DFT results

intermetallic Hf2OsBi (space group P4/mmm)
functional: r²SCAN
energy of formation: -0.25 eV per atom

hafnium gallium carbide Hf4GaC2 (space group Cmcm), (0 0 1) surface
functional: r²SCAN
surface energy: 2.17 J/m²

Co3Si (space group Fm-3m), (331) surface
functional: r²SCAN
surface energy: 2.28 J/m²

MnSb2O6 (1 0 1) (space group P4_2/mnm)
functional: r²SCAN
surface energy: 1.36 J/m²

CsBaSr2Ge4 (space group Pmmn)
functional: r²SCAN
volume: 32.5 Å³ per atom

weberite-type Y3TaO7 (space group C222_1)
functional: r2SCANh
volume: 13.2 Å³ per atom
observed: volume 13.17 Å³/atom (diffraction)

half-Heusler NbIrSn (1 1 0)
functional: r²SCAN
work function: 4.45 eV

Cd9Te7Se2 (space group Cmc2_1)
functional: r2SCAN+rVV10
shear modulus: 13 GPa
Young's modulus: 36 GPa

Mg2ZnSeS2 (3 1 0) (space group Cmc2_1)
functional: r²SCAN
surface energy: 0.53 J/m²

Hf2Ti6WN9 (space group R3m)
functional: r²SCAN
volume: 10.1 Å³ per atom

K2PbOTe (1 1 1) (space group P-1)
functional: r²SCAN
surface energy: 0.20 J/m²

cadmium beryllium telluride CdBe3Te4 (space group P-43m)
functional: r²SCAN
energy of formation: -0.42 eV per atom